compound	symmetry	system	expt.	theory	volume per atom [Å3/atom]
rhombohedral Si$_3$GeO$_8$	R-3	+3% biaxial strain parallel to (0001)	-	DFT-PBEsol	8.0
hexagonal SiO$_2$	P6$_2$22	-2% biaxial strain parallel to (11-20)	unstrained SiO2 (P6222): volume 13.23 Å³/atom (diffraction)	r2SCAN+D4	13.4
tetragonal SiGe	I-4m2	-	-	DFT-PBEsol	21.3
trigonal Hf$_3$S$_4$Se$_2$	P3m1	-	-	PBE+D3(BJ)	22.4
hexagonal Li$_2$AgNbO$_4$	P-6m2	-	-	PET-MAD-S 1.6 (machine-learned potential)	13.0
B2 NiAl	-	-	volume 11.96 Å³/atom (diffraction)	DFT-PBE	12.1
monoclinic Au$_2$CoGeO$_4$	Pc	-	-	PBE+U	15.7
trigonal B$_2$NAs	P3m1	-	-	PET-OMAD-S (machine-learned potential)	9.7